Calculated properties

At the DFT (PBEsol) level, triclinic MgIn₂SeS₃ [P1] (+1.2% strain applied along the [100] axis) shows a strain energy per atom of 0.236 meV atom⁻¹ and a uniaxial tensile stress (negative in compression) of 0.250 GPa. According to TM, spinel Sc₂MgSe₄ [Fd-3m] has a calculated Eg^dir of 1.250 eV. Experimentally, Sc2MgSe4 (Fd-3m) has an optical gap of 2.3 eV (a weak edge, below a stronger one near 2.8 eV, at 295 K, from a Tauc plot of absorption, on a powder). According to r2SCAN meta-GGA, trigonal MgZn₂Se₃ [P3m1] has an electron band mass of 0.15 m0. At the r2SCAN meta-GGA level, rhombohedral Be₃CdS₂Se₂ [R3m] (with the lattice vectors of Be₃ZnS₂Se₂) shows a minimum optical phonon frequency ω_min at the Γ point (imaginary modes negative) of 34.53 cm^-1, an average high-frequency dielectric constant of 5.680, a static refractive index n(0) averaged over directions of 2.383 and a birefringence (ne − no) of 0.071. At the PET-OMAD-S (machine-learned potential) level, cubic Sc₆Sn₂N [Fm-3m] shows a bulk modulus B of 82 GPa. At the r2SCAN meta-GGA level, In2GaAlSb4 [Pm] shows a cell parameter a of 7.780 angstrom, a unit cell dimension b of 4.493 angstrom, a c lattice constant of 7.796 angstrom, a calculated density of 5.255 g/cm^3, an average nearest-neighbor distance of 2.707 angstrom and a β (conventional cell) of 109.4 deg. According to DFT (PBEsol), cubic LiScCuAl [F-43m] has an E_f of -0.38 eV per atom. At the HSE12s level, tetragonal KBiF₄ [I4₁/amd] shows a calculated Eg^dir of 6.409 eV, a hole effective mass (harmonic mean over directions) of 2.301 m0, a Voigt–Reuss–Hill shear modulus of 27.13 GPa, an E_Hill of 71.72 GPa, a C11 of 94.90 GPa and a C12 of 47.75 GPa. At the HSE06 hybrid DFT level, tetragonal LiNiP [P4/nmm] (with the lattice vectors of RhNiP) shows a density of states within about 0.2 eV of the Fermi energy of 0.497 states/eV per atom. According to optB88-vdW, orthorhombic V₅Ru [Cmmm] (+1.5% equibiaxial strain in (100), other strain components zero) has a density of states within about 0.2 eV of the Fermi energy of 1.014 states/eV per atom. At the DFT (PBEsol) level, rhombohedral CoNiGeSi₃ [R3m] shows a bulk modulus B of 160 GPa. According to SevenNet-l3i5 (machine-learned potential), tetragonal Pb₃W₂N₆ [I4/mmm] has a Voigt–Reuss–Hill shear modulus of 27.23 GPa, an E_Hill of 75.53 GPa, a C11 of 172.1 GPa, a C12 of 142.3 GPa, a C13 of 75.17 GPa and a C33 of 123.5 GPa. At the r2SCAN+D3(BJ)-ATM level, hexagonal Al₄SiC₄ (uniaxially strained by +2.25% along [11-20], zero transverse strain) (remark: without LO-TO splitting) shows a highest phonon wavenumber at q = 0 (without LO–TO splitting) of 918 cm^-1. At the GW (G0W0 from r2SCAN) level, monoclinic LaAlTe₂ [Pm] shows a calculated Eg of 0.78 eV. According to EAM (force field), B2 NiAl [Pm-3m] (-2% strain applied along the [110] axis) has a strain energy per atom of 2.251 meV atom⁻¹ and a uniaxial tensile stress (negative in compression) of -3.127 GPa. At the B1WC level, orthorhombic Hg₂CdTe₃ [Imm2] shows a calculated Eg^dir of 0.296 eV.